Computed values

r2SCAN meta-GGA predicts that hexagonal IrMn3Ta2 (P63/mmc, No. 194) has a volume of 14.4 Å³ per atom. r2SCAN meta-GGA predicts that hexagonal SnAlV4C2 (P-6m2, No. 187) has a volume of 12.6 Å³ per atom. r2SCAN+rVV10 gives trigonal BaGeP2O8 (P-3, No. 147) a volume of 12.4 Å³ per atom. Experimentally, BaGeP2O8 (C2/m) has a volume of 12.95 Å³/atom (293 K, diffraction). r2SCAN meta-GGA gives trigonal Nb10Ge7 (P-31m, No. 162) a volume of 16.7 Å³ per atom. r2SCAN+rVV10 predicts that N-melilite (Y2Si3O3N4) has a volume of 11.7 Å³ per atom. r2SCAN+rVV10 predicts that monoclinic Ti2In2O7 (C2/m, No. 12) has a volume of 13.6 Å³ per atom. r2SCAN+U gives rhombohedral Ti7Cr8LaF48 (R-3, No. 148) a volume of 12.8 Å³ per atom. r2SCAN meta-GGA gives rhombohedral NbHf4N5 (R-3m, No. 166) a volume of 11.4 Å³ per atom. r2SCAN meta-GGA predicts that Cr2B (Fddd) has a volume of 9.4 Å³ per atom. Measurements on Cr2B (I4/mcm) find a volume of 9.67 Å³/atom (diffraction). r2SCAN meta-GGA predicts that orthorhombic Zn4Co2Ti5 (Pbam, No. 55) has a volume of 14.4 Å³ per atom. r2SCAN meta-GGA gives orthorhombic PtNi2Si4 (Pnma, No. 62) a volume of 13.8 Å³ per atom. r2SCAN meta-GGA predicts that WP4 (C2/c) has a volume of 16.3 Å³ per atom. r2SCAN+rVV10 gives monoclinic Sb3Se4 (C2/m, No. 12) a volume of 27.6 Å³ per atom. r2SCAN meta-GGA predicts that tetragonal TcV8Y7O32 (I-4, No. 82) has a volume of 11.7 Å³ per atom. r2SCAN meta-GGA gives triclinic Sn13Fe2 (P-1, No. 2) a volume of 26.7 Å³ per atom. r2SCAN meta-GGA gives monoclinic AlGa2Fe6 (C2/m, No. 12) a volume of 12.5 Å³ per atom. r2SCAN meta-GGA predicts that La3Co2Ga3 (Cmcm) has a volume of 21.8 Å³ per atom. r2SCAN+rVV10 predicts that monoclinic MgCl6 (C2/m, No. 12) has a volume of 24.6 Å³ per atom. r2SCAN meta-GGA predicts that monoclinic ScCu2O4 (C2/c, No. 15) has a volume of 9.9 Å³ per atom. r2SCAN+rVV10 predicts that Zr3GeTe3 (I4132) has a volume of 25.6 Å³ per atom. r2SCAN+rVV10 gives Te3Se (C2/m) a volume of 29.6 Å³ per atom. r2SCAN meta-GGA predicts that orthorhombic Ga16PdCo47 (Fmm2, No. 42) has a volume of 11.5 Å³ per atom. DFT (PBEsol) predicts that B2 AlNi has a volume of 11.7 Å³ per atom. As measured, AlNi (Pm-3m) has a volume of 11.96 Å³/atom (diffraction). r2SCAN+rVV10 predicts that tetragonal MnHoO4 (I41/amd, No. 141) has a volume of 12.8 Å³ per atom.